SevenNet-0 (machine-learned potential) predicts that LuNiGa5 [P4/mmm] (remark: without LO-TO splitting) has a top zone-centre optical mode of 230 cm-1.
GAM gives Hg2Zn2SSe3 [P3m1] an E_form of -0.27 eV/atom.
r2SCAN+rVV10 gives La2ScGaO6 [C2/m] a CBM effective mass of 0.97 m_e.
DFT-LDA gives C4Br4S3 [P-1] (-1.5% biaxial strain in the (010) plane) (remark: doubtful) a hole effective mass mh* harmonically averaged over directions of 3.447 m_e.
GGA-PBEsol gives Ni5IrTaTi [Pmm2] (-1.5% biaxial strain in the (010) plane) a strain energy Es of 7.013 meV per atom and a mean biaxial stress (tension positive) of -6.356 GPa.
TASK predicts that Al5Ga3N8 [C222] (+0.75% uniaxial strain along [100]) has a calculated lowest direct band-gap energy E_dir of 3.966 eV.
r²SCAN gives FeLuSi [Pnma] an atomic volume of 15.5 Å3/atom.
BLYP gives Lu3O4Br [P4/mmm] an atomic volume of 17.6 Å3/atom.
PBEsol+SOC gives Ce3GeN [Pm-3m] a DOS near EF (about ±0.2 eV) of 1.980 states/eV per atom, a largest local magnetic moment (spin contribution) of 0.446 μ_B and a maximum absolute site-resolved orbital moment m_orb of 0.193 μ_B.
GGA-PBEsol predicts that CdMgC2N4 [R-3m] has a static dielectric constant ε0 of 10.1.
GGA-PBEsol predicts that BeHgMgS3 [P3m1] has a bulk modulus B0 of 65 GPa.
HSE gives In5Ni [I4/mcm] (remark: doubtful: it includes the strain energy of another functional's geometry) a structural energy difference relative to the Pmma form of 22.38 meV per atom.
r²SCAN gives Sc3SnN2 [P63/mmc] an elastic stiffness constant C33 of 271.7 GPa, an elastic stiffness constant C44 of 91.21 GPa, a ν (Hill average) of 0.209, a longitudinal wave velocity of the polycrystalline aggregate of 7.226 km/s, a polycrystalline transverse sound velocity of 4.384 km/s and a Debye temperature ΘD from the average sound velocity of 584.9 K.
r2SCAN+D3(BJ) predicts that C26H10F2N4S2 [P-1] (at 3 GPa) (remark: doubtful: the cell isn't fully relaxed) has an atomic volume of 9.6 Å3/atom. Experiment gives C26H10F2N4S2 (P-1) at ambient pressure a volume of 11.63 Å³/atom (298 K, diffraction).
PET-MAD-S 1.6 (machine-learned potential) predicts that PdY3 [Cmcm] (at 6 GPa) has an atomic volume of 25.2 Å3/atom.
HSE predicts that AlGa5N3As3 [P3m1] has a calculated band gap of 0.00 eV.
HISS predicts that Au3Pt5Co2Fe2 [Cm] has a magnetization M of 1.11 Bohr magnetons per atom.
rSCAN gives TiPtCo2Si2 [P-4m2] (on the lattice of Co2PtNiSi2) a DOS near EF (about ±0.2 eV) of 0.828 states/eV per atom.
GGA-PBEsol predicts that NiPt2Rh3 [C2/m] has a longitudinal wave velocity of the polycrystalline aggregate of 5.374 km/s, a polycrystalline transverse sound velocity of 2.872 km/s and a Debye temperature ΘD from the average sound velocity of 400.2 K.
GGA-PBEsol predicts that Fe6NO [R-3] has an E_form of -0.18 eV/atom.
PET-OMAD-S (machine-learned potential) gives Al2CuNi [P4/mmm] (-1% biaxial strain in the (001) plane) an atomic volume of 12.2 Å3/atom.
r²SCAN predicts that ThNF [R-3m] has a CBM effective mass of 1.22 m_e.
GGA-PBEsol predicts that Sn2Cd2SSeTe2 [R3m] has a DOS near EF (about ±0.2 eV) of 0.115 states/eV per atom.
GFN1-xTB (tight binding) predicts that InAs [Pa-3] has an atomic volume of 24.0 Å3/atom. When InAs (F-43m) is measured, the volume is 27.79 Å³/atom (diffraction).